Computed values

With rev-vdW-DF2, we obtain for WMoBi2I2 in P-6m2, #187 a V/N of 25.4 Å³/atom.
Calculations on Cs2KInI6 in Fm-3m, #225 (biaxial ε_∥ = -1.2%, (001) plane) with PBEsol yield a V/N of 45.9 Å³/atom.
Calculations on Pb2ZrTiO6 (PZT 50/50) in P4mm, #99 (biaxial ε_∥ = +1.2%, (001) plane) with PBEsol yield a directionally averaged hole effective mass (harmonic mean) of 0.530 m_e.
Calculations on Pt2ZnSn in F-43m with PBEsol yield an average DOS within approximately ±0.2 eV of the Fermi level of 0.496 states/eV per atom and a mean magnitude of the group velocity on the Fermi surface of 6.831 10⁵ m/s.
Calculations on ScCd3 in Fm-3m, #225 (at a pressure of 3 GPa) with PBEsol yield a V/N of 19.5 Å³/atom. Experiment gives ScCd3 (P63/mmc) at ambient pressure a volume of 21.05 Å³/atom (diffraction).
Calculations on a 2D form of BAs (boron arsenide) with PBEsol+D3(BJ) (remark: without LO-TO splitting) yield a highest Γ-point phonon frequency of 842 cm-1.
With PBE, we obtain for quartz-type germanium dioxide (biaxial ε_∥ = +1%, (10-10) plane) a computed lowest direct bandgap of 3.252 eV. Measurements on unstrained GeO2 (hexagonal, quartz type, P3121) find a band gap of 6.6 eV.
With PBEsol, we obtain for NbCrSi in P-62m (+1.6% uniaxial strain along [11-20], other dimensions held) an average DOS within approximately ±0.2 eV of the Fermi level of 0.534 states/eV per atom, a strain energy per atom of 3.844 meV per atom and a uniaxial stress σ (positive in tension) of 5.817 GPa.
Calculations on a sheet of Sn4S5Se3 (+4.8% biaxial strain in its plane) with r²SCAN (remark: doubtful) yield an electron affinity (EA) of 5.36 eV.
Calculations on Sr2PH in P3m1, #156 with PET-OMat-S (machine-learned potential) yield a formation energy per atom of -0.81 eV per atom.
With HSE06@PBE, we obtain for Ge2SeSO6 in Pm a computed lowest direct bandgap of 3.978 eV.
Calculations on GaSb (gallium antimonide) (uniaxial strain ε = +1.6% along [001]) with PBE yield a softest optical mode frequency at q = 0 (negative if unstable) of 210.8 cm-1.
Calculations on a sheet of PtTe2 with PBEsol yield an electron affinity (EA) of 4.06 eV.
With WC, we obtain for TiS2 (titanium disulfide) in P-3m1, #164 (uniaxial strain ε = +1.5% along [11-20]) a computed bandgap of 0.00 eV. In experiments on unstrained TiS2 (C6, P-3m1), the optical gap is 0.7 eV (298 K, Ti1+xS2, x near 0).
Calculations on α-quartz silica with PBEsol (remark: without LO-TO splitting) yield a highest Γ-point phonon frequency of 1140 cm-1. In the lab, SiO2 (P3221) shows a highest zone-centre phonon of 1157 cm⁻¹ (1.5 K, infrared reflectivity fit).
With BLYP, we obtain for a sheet of PtMoS4 an average DOS within approximately ±0.2 eV of the Fermi level of 0.794 states/eV per atom.